Ti2Sb3S4 (P-1); r²SCAN+D3; bulk modulus: 33 GPa
tetragonal Fe<sub>3</sub>B (101) surface (I-4, tetragonal); DFT-r2SCAN; surface energy: 2.6 J/m2
Rh<sub>2</sub>Ni<sub>4</sub>FeMn (P4/mmm, tetragonal), neutral Fe vacancy; DFT-r2SCAN; change of the net moment by a vacancy: -2 μB
Ti<sub>11</sub>PtO<sub>24</sub> (Cm, monoclinic); DFT-r2SCAN; volume: 12 Å³/atom
Os3Ga2Sb5 (I-43m); r²SCAN+rVV10; bulk modulus: 152 GPa
MnMoN2 (P63/mmc), (0001) surface; DFT-r2SCAN (remark: perhaps lowered by a distortion); surface energy: 2.6 J/m2
TaZn<sub>2</sub>N<sub>3</sub> (Cmc2<sub>1</sub>, orthorhombic); DFT-HSE06; volume: 13 Å³/atom
RbMg<sub>6</sub>AlGe<sub>3</sub>O<sub>14</sub>HF (P-1, triclinic); DFT-r2SCAN; shear modulus: 38 GPa; Young's modulus: 95 GPa
MoTi<sub>2</sub>B<sub>4</sub>C (R3m, rhombohedral); DFT-r2SCAN; calculated band gap: 0.0 eV
Zr<sub>2</sub>KN<sub>3</sub> (100) surface (I4/mmm, tetragonal); DFT-r2SCAN; surface energy: 1.2 J/m2
Sn<sub>12</sub>Cu<sub>4</sub>Ni<sub>8</sub>Zr<sub>7</sub>Sc<sub>5</sub> (Pm, monoclinic); DFT-r2SCAN; shear modulus: 69 GPa; Young's modulus: 173 GPa
Chevrel-phase Mo<sub>3</sub>MgSe<sub>4</sub> (P-1, triclinic), neutral Se vacancy, selenium-rich environment; r²SCANh; defect formation energy: 3.4 eV
TaCo<sub>8</sub>Se<sub>18</sub> (R-3m, rhombohedral); r²SCAN+rVV10; calculated band gap: 0.0 eV
WAlO<sub>4</sub> (211) surface (P-42<sub>1</sub>m, tetragonal); r²SCAN+U; surface energy: 1.5 J/m2
Be2BPN4 (I-42m); DFT-r2SCAN; density: 3.35 g/cm³; energy above competing phases: 76 meV/atom; cohesive energy: 5.69 eV/atom
VSbO<sub>2</sub>F<sub>6</sub> (Amm2, orthorhombic); DFT-HSE06; calculated least direct gap: 5.00 eV; calculated band gap with spin-orbit coupling: 4.79 eV
Pt2Al (Pnma); DFT-r2SCAN; energy of formation: -0.9 eV/atom; vs observed: Pt2Al (Pmma): formation enthalpy = -264 kJ/mol (quoted from the de Boer 1988 and Pretorius 1991 compilations)
WRh<sub>2</sub>O<sub>6</sub> (P4<sub>2</sub>/mnm, tetragonal); r²SCAN+U; calculated band gap: 0.2 eV
Hf11MoN16 (P2); r²SCANh; largest atomic moment: 1.00 μB; magnetisation: 0.00 T
Fe<sub>4</sub>KB<sub>4</sub> (P4<sub>2</sub>/n, tetragonal); DFT-r2SCAN; calculated band gap: 0.0 eV
BaLa2PdPt2 (Cmcm); r²SCAN+rVV10; shear modulus: 20 GPa; Young's modulus: 54 GPa
CsCl-type RbI; r²SCAN+rVV10; volume: 42 Å³/atom; vs observed: RbI (Fm-3m): volume = 49.21 Å³/atom (diffraction)
AlAu<sub>2</sub>Sc (Cmcm, orthorhombic); DFT-r2SCAN; net moment: 0.0 μB/atom
SnAlInZnN<sub>4</sub> (100) surface (Pc, monoclinic); DFT-r2SCAN; surface energy: 1.8 J/m2